How well do first-principles methods describe cubic Laves phase ZrCr2?

Lattice constant a
- calculated, BEEF-vdW: 7.147 Å
- calculated, BLYP: 7.209 Å
- calculated, vdW-DF2: 7.254 Å
- calculated, PBE: 7.136 Å
- calculated, PBE+D3: 7.062 Å
- calculated, RPBE: 7.186 Å
- calculated, LDA: 6.986 Å
- calculated, optB88-vdW: 7.113 Å
- calculated, r2SCAN: 7.093 Å
- calculated, revPBE+D3: 7.034 Å
- calculated, OFR2: 7.084 Å
- calculated, rev-vdW-DF2: 7.091 Å
- calculated, rVV10: 7.169 Å
- calculated, PBEsol: 7.051 Å
- experiment: 7.205 Å (C15)

Bulk modulus
- calculated, PET-OMat, Reuss's bound at 300 K, on a structure that the potential relaxed and DFT didn't: 163 GPa
- calculated, revPBE+D3: 194 GPa
- calculated, rVV10: 181 GPa
- calculated, r²SCAN, Reuss's bound at 300 K: 79.8 GPa
- calculated, r2SCAN: 192.2 GPa
- calculated, PBE: 180 GPa
- calculated, rev-vdW-DF2: 187 GPa
- calculated, r²SCAN+rVV10: 73.4 GPa
- calculated, RPBE: 171 GPa
- calculated, MS2: 193 GPa
- calculated, PET-OMAD-S (machine-learned potential): 166.9 GPa
- calculated, PBEsol: 194 GPa
- calculated, B3LYP: 84.1 GPa
- calculated, MACE-MPA-0 (machine-learned potential): 189.4 GPa
- experiment: 162 GPa (C15)

Volume
- calculated, BLYP: 15.61 Å³/atom
- calculated, PBE0: 18.03 Å³/atom
- calculated, HSE06+D3: 17.27 Å³/atom
- calculated, PBEsol: 14.6 Å³/atom
- calculated, HSE06: 14.69 Å³/atom
- calculated, r2SCAN: 14.97 Å³/atom
- calculated, LDA: 14.18 Å³/atom
- calculated, mBEEF: 14.54 Å³/atom
- calculated, revPBE: 15.37 Å³/atom
- calculated, vdW-DF3-opt2: 14.8 Å³/atom
- calculated, PET-OMat-S (machine-learned potential): 15.1 Å³/atom
- calculated, AM05: 14.56 Å³/atom
- calculated, r²SCANh: 17.75 Å³/atom
- calculated, r²SCAN, at 300 K with vibrations: 16.94 Å³/atom
- experiment: 15.65 Å³/atom (diffraction)

Thermal expansion at 300 K
- calculated, PET-OMAD-S (machine-learned potential): 8.48 10⁻⁶/K
- calculated, r2SCAN: 6.401 10⁻⁶/K
- calculated, PBEsol: 6.149 10⁻⁶/K
- experiment: 10.3 10⁻⁶/K (298 to 1073 K, high-temperature X-ray diffraction)